Calculated properties

* ZrBr$_{2}$ (R-3): optB88-vdW//rev-vdW-DF2 (remark: not checked against measurements; has imaginary modes; open d shells are described poorly without a U) enthalpy of formation (from solid Zr and Br₂ gas) -1.6 eV per atom
* Ni$_{3}$B (Pnma): rev-vdW-DF2 (remark: not checked against measurements) enthalpy of formation -0.3 eV per atom; vs measured: formation enthalpy -88.9 kJ/mol, or -0.23 eV/atom (orthorhombic, 298 K)
* TaN (P-62m): RPBE on rescaled r2SCAN geometries enthalpy of formation -1.0 eV per atom; vs measured: TaN (phase not stated): formation enthalpy -250.8 kJ/mol (298.15 K)
* CuAl2 (I4/mcm): DFT (r2SCAN) enthalpy of formation -0.2 eV per atom; vs measured: formation enthalpy -9.75 kcal/mol (298 K)
* Rh4Al13 (C2/m): optB88-vdW//rev-vdW-DF2 enthalpy of formation -0.6 eV per atom
* NbBr5 (Pnma): rev-vdW-DF2 (remark: not checked against measurements) enthalpy of formation (from solid Nb and Br₂ gas) -1.1 eV per atom
* Pd$_{3}$P (Pnma): rev-vdW-DF2 (remark: not checked against measurements; counts from a falsely ferromagnetic state of an element) enthalpy of formation (from solid Pd and black phosphorus) -0.5 eV per atom
* Mo$_{5}$Al$_{22}$ (Fdd2): rev-vdW-DF2 enthalpy of formation -0.2 eV per atom
* cubic ZrN: RPBE//rev-vdW-DF2 (remark: not checked against measurements) enthalpy of formation -1.5 eV per atom; vs measured: formation enthalpy -365.5 kJ/mol (B1)
* TiAl (P4/mmm): PBEsol on rescaled r2SCAN geometries (remark: run without spin, though r2SCAN would give the crystal moments) enthalpy of formation -0.4 eV per atom; vs measured: TiAl (L10 (γ), P4/mmm): formation enthalpy -75.3 kJ/mol (298 K)
* L12 Al3Sc (Pm-3m): optB88-vdW//rev-vdW-DF2 enthalpy of formation -0.5 eV per atom; vs measured: formation enthalpy -174 kJ/mol (L12 ordered cubic, 300 K)
* CrB-type ZrAl (Cmcm): r2SCAN+rVV10//rev-vdW-DF2 enthalpy of formation -0.5 eV per atom; vs measured: formation enthalpy -85 kJ/mol